DFT results

## Sc6TeO12 (R-3, #148)
HSE results
calculated least direct gap: 5.41 eV
calculated band gap with spin-orbit coupling: 5.41 eV

## chalcopyrite AgInSe2 (I-42d)
HSE06+D3 results
calculated least direct gap: 1.00 eV
calculated band gap with spin-orbit coupling: 0.94 eV
density: 5.87 g/cm³
energy above competing phases: -18 meV/atom
observed: band gap 1.2 eV, band gap 1.24 eV (chalcopyrite, direct), density 5.81 g/cm³ (chalcopyrite, X-ray)

## pseudobrookite Sc2TiO5
HSE results
calculated least direct gap: 5.01 eV

## TaO(AsO4) (Pnma, #62)
HSE results
calculated least direct gap: 4.76 eV

## Y3BiS6 (yttrium bismuth sulfide) (P2_1/m, #11)
HSE results
calculated least direct gap: 2.71 eV
calculated band gap with spin-orbit coupling: 2.07 eV

## CuZn2GaS4 (copper zinc gallium sulfide) (I-4, #82)
HSE results
calculated least direct gap: 2.52 eV
calculated band gap with spin-orbit coupling: 2.51 eV

## ErPaO4 (erbium protactinium oxide) (P4/mmm, #123)
HSE results
remark: 4f levels left out
calculated least direct gap: 4.36 eV

## double perovskite LiBa2ReO6
HSE results
calculated least direct gap: 3.29 eV

## YAs15O24 (Pm)
HSE results
calculated least direct gap: 3.48 eV

## anti-Ruddlesden-Popper Sr4P2O (I4/mmm, #139)
r²SCAN results
calculated least direct gap: 1.65 eV

## LiPN2 (I-42d, #122)
HSE results
calculated least direct gap: 6.04 eV

## cubic pyrochlore calcium pyrotantalate
HSE results
calculated least direct gap: 3.85 eV
density: 6.48 g/cm³
energy above competing phases: 14 meV/atom

## Ag2AlBO4 (I-4, #82)
HSE results
calculated least direct gap: 2.87 eV
calculated band gap with spin-orbit coupling: 2.44 eV

## Ag2HgGeSe2S2 (C2, #5)
HSE06+D3 results
calculated least direct gap: 1.04 eV
calculated band gap with spin-orbit coupling: 1.00 eV
density: 6.24 g/cm³
energy above competing phases: 19 meV/atom

## Cs2NaLaH6 (cesium sodium lanthanum hydride) (Fm-3m, #225)
HSE results
calculated least direct gap: 3.42 eV
calculated band gap with spin-orbit coupling: 3.20 eV
density: 3.30 g/cm³
energy above competing phases: 130 meV/atom

## delafossite copper scandium oxide (R-3m, #166)
HSE results
calculated least direct gap: 3.65 eV
observed: optical gap 3.88 eV (3-layer polytype, powder, UV-vis absorption spectra)

## diaspore (aluminum oxyhydroxide)
HSE results
calculated least direct gap: 7.74 eV

## Ag3BiSe3 (silver bismuth selenide) (P-31m, #162)
HSE results
calculated least direct gap: 0.98 eV
calculated band gap with spin-orbit coupling: 0.53 eV

## SrGa2Te4 (strontium gallium telluride) (Cccm, #66)
HSE results
calculated least direct gap: 1.30 eV
calculated band gap with spin-orbit coupling: 0.97 eV
density: 5.20 g/cm³
energy above competing phases: -27 meV/atom
observed: SrGa2Te4 (I4/mcm): band gap 0.93 eV (powder, 295 K, diffuse reflectance)

## AgIn3Sb2Te2 (P-4m2)
HSE06+D3 results
calculated least direct gap: 0.61 eV
calculated band gap with spin-orbit coupling: 0.38 eV
density: 6.00 g/cm³
energy above competing phases: 20 meV/atom

## Sr2CaMoO6 (strontium calcium molybdenum oxide) (P2_1/c, #14)
r²SCAN results
calculated least direct gap: 2.80 eV
observed: band gap 2.7 eV (powder, diffuse reflectance)

## Ca2CdP2 (calcium cadmium phosphide) (Cmc2_1, #36)
HSE06+D3 results
calculated least direct gap: 2.13 eV
calculated band gap with spin-orbit coupling: 1.88 eV
density: 3.79 g/cm³
energy above competing phases: -29 meV/atom
observed: optical gap 1.98 eV (at an unstated temperature, by optical measurements)

## CdNb2O6 (Pbcn)
HSE results
calculated least direct gap: 5.20 eV

## YRhO3 (yttrium rhodium oxide) (Pnma, #62)
HSE results
calculated least direct gap: 2.63 eV
calculated band gap with spin-orbit coupling: 2.60 eV

## ZnAl2Te4 (I-4)
HSE results
calculated least direct gap: 2.57 eV
calculated band gap with spin-orbit coupling: 2.15 eV

## BiSbS3 (Pnma, #62)
r2SCAN+rVV10 results
calculated least direct gap: 1.44 eV

## molybdenum ditelluride (P6_3/mmc, #194)
HSE06+D3 results
calculated least direct gap: 1.34 eV
calculated band gap with spin-orbit coupling: 0.86 eV
density: 8.48 g/cm³
energy above competing phases: -120 meV/atom
observed: smallest direct gap 1.06 eV (roughly, as the A exciton's energy, at an unstated temperature, by spectroscopic ellipsometry, on exfoliated multilayer flakes), band gap 1.04 eV (unstrained, layered flake in photodetector), density 7.7 g/cm³ (hexagonal, 298 K)

## NaZn2InTe4 (sodium zinc indium telluride) (I-42m, #121)
HSE results
calculated least direct gap: 1.92 eV

## Pt3P2S8 (P-3m1)
HSE results
calculated least direct gap: 3.27 eV
calculated band gap with spin-orbit coupling: 3.07 eV
density: 4.31 g/cm³
energy above competing phases: -13 meV/atom

## CaVP2O7 (P-1, #2)
r2SCAN+U results
calculated least direct gap: 3.31 eV

## Fe2GaO2(BO3) (Pbam, #55)
r2SCAN+U results
calculated least direct gap: 2.42 eV

## ZnSnP2O7 (P-1, #2)
HSE results
calculated least direct gap: 5.08 eV
calculated band gap with spin-orbit coupling: 4.95 eV
density: 3.66 g/cm³
energy above competing phases: 35 meV/atom